Computed values

Formula & Symmetry & Case & observed & Functional & Remark & Result \\
\hline
SnInAu & F-43m & - & - & rMGGAC & doubtful & N(E) within ~0.4 eV of EF 0.359 states/eV per atom \\
Ga6PAs5 & P31m & neutral Ga vacancy (site 3 of 3), 36-atom cell, from the pure elements & - & DFT-PBEsol & doubtful & E_form 2.98 eV \\
rhombohedral BiAlO3 & R3c & P substituting for Al, 1 in 8 & - & vdW-DF2 & doubtful: it includes the strain energy of another functional's geometry & substitutional energy 6.06 eV \\
IrLi2Cl6 & R-3 & - & - & PBEsol+SOC & - & N(E) within ~0.4 eV of EF 0.402 states/eV per atom; maximum local spin moment 0.173 μB; maximum absolute local orbital moment 0.295 μB \\
orthorhombic CaF2 & - & Rh-on-Ca substitution, 1 in 8 & undoped CaF2 (Fm-3m): band gap 12.1 eV & DFT-HSE06 & - & theoretical maximum gap around the Fermi energy 3.773 eV; theoretical gap between the highest occupied and lowest unoccupied levels 3.773 eV; total spin magnetic moment of the cell 3 μB; maximum local spin moment 2.416 μB \\
PtTaSi & P21/m & - & PtTaSi (Pnma): Debye temperature 318 K (polycrystal, calorimetric, low-temperature specific heat) & DFT-PBEsol & - & ΘD (elastic) 334.1 K \\
ordered Zr0.5Ti0.5O2(010) surface & P2/c & 15.4 Å film & - & DFT-PBEsol & - & CBM depth below vacuum 4.81 eV \\
HgAuCu4Sb2S8 & Amm2 & - & - & DFT-r2SCAN & - & formation enthalpy -0.20 eV atom⁻¹ \\
Cs2HfBr4ClI & I4mm & - & - & PET-OMat-S+D3(BJ) (machine-learned potential) & - & formation enthalpy -1.97 eV atom⁻¹ \\
GaCu3Mg2 & P63/mmc & - & - & MS0 & doubtful: it includes the strain energy of another functional's geometry & formation enthalpy -0.29 eV atom⁻¹ \\
Co2La2Mg(101) surface & P4/mbm & 8.7 Å film & - & DFT-HSE06 & - & N(E) within ~0.2 eV of EF 0.533 states/eV per atom \\
TiVMoCo & F-43m & - & - & DFT-PBEsol & - & Poisson's ratio νH in the Hill approximation 0.299; polycrystalline longitudinal sound velocity 6.626 km/s; transverse wave speed cT in a polycrystalline solid 3.546 km/s; ΘD (elastic) 498.8 K \\
Cu3Ni2Mg & R-3m & - & - & EAM (force field) & doubtful: it relaxed to a cell whose proportions differ from the given one's by over 8% & minimum optical phonon frequency ω_min at the Γ point (imaginary modes negative) 47.15 cm-1 \\
Ir5Mo4Mg(101) surface & P4/mmm & 11.0 Å film & - & HISS & - & N(E) within ~0.2 eV of EF 0.505 states/eV per atom \\
Ag2Au3(110) surface & P4/m & 4.5 Å film & - & DFT-HSE06 & doubtful: it includes the strain energy of another functional's geometry & E_surf 1.00 J m-2 \\
Lu2Ge2O7 & C2/m & Cl-on-O substitution (site 3 of 3), 1 in 21 & - & DFT-HSE06 & - & mean nearest-neighbor distance dNN of the dopant site 2.622 Å; atomic volume change ΔΩ/Ω0 2.719 % \\
AlGa3Cu4O8 & P-3m1 & - & - & DFT-PBEsol & - & bulk modulus K 171 GPa \\
Zn2HgS3 & R3m & Al-on-Zn substitution (site 1 of 2), 1 in 8 & - & DFT-PBEsol & - & theoretical maximum gap around the Fermi energy 0.552 eV; theoretical gap between the highest occupied and lowest unoccupied levels 0.000 eV \\
HfCuGaAl & Pmmm & In substituting for Ga, 1 in 8 & - & DFT-HSE06 & - & N(E) within ~0.4 eV of EF 0.268 states/eV per atom \\
tetragonal TlS(100) surface & I4/mcm & 11.5 Å film & - & DFT-r2SCAN & - & CBM depth below vacuum 4.57 eV \\
ZrTiGe & I4/mmm & (001) surface, 22.3 Å film & - & DFT-PBEsol & - & N(E) within ~0.2 eV of EF 1.049 states/eV per atom \\
hexagonal BiK3(0001) surface & P63/mmc & 10.9 Å film & - & DFT-r2SCAN & - & IP 2.40 eV \\
GaZn2Ag9 & P4/mmm & neutral Zn-on-Ag antisite defect (site 4 of 4), 24-atom cell, from the pure elements & - & BEEF-vdW & doubtful: it includes the strain energy of another functional's geometry & E_form -0.17 eV \\
PbAt2 & R-3m & 2D sheet, 1 layer & - & DFT-HSE06 & - & IP 6.32 eV \\